K3GdF6 in P21/c
functional: optB86b-vdW
local spin moment on Gd: 6.78 μB

cubic NiSe2
functional: r2SCANh
computed E_gap: 1.55 eV

CrS in C2/c
functional: rVV10
computed E_gap: 0.00 eV

Na2Ga2GeS6 in Fdd2
functional: PBE+D3
cell volume per atom: 23.0 Å³/atom
measured: volume = 23.31 Å³/atom (293 K, diffraction)

EuSe2 in I4/mcm
functional: AM05
computed E_gap: 0.00 eV

avicennite (Tl2O3)
functional: r2SCAN+rVV10
formation energy: -0.84 eV per atom
measured: formation enthalpy = -0.809 eV/atom (298 K)

CrCl2 in Pnnm
functional: PET-OMATPES (a learned potential that was trained on r2SCAN), at its own relaxed structure and not DFT's
cell volume per atom: 23.2 Å³/atom
measured: volume = 22.88 Å³/atom (diffraction)

orthorhombic SiSe2
functional: r2SCAN-L
cell volume per atom: 30.2 Å³/atom
measured: volume = 28.28 Å³/atom (diffraction)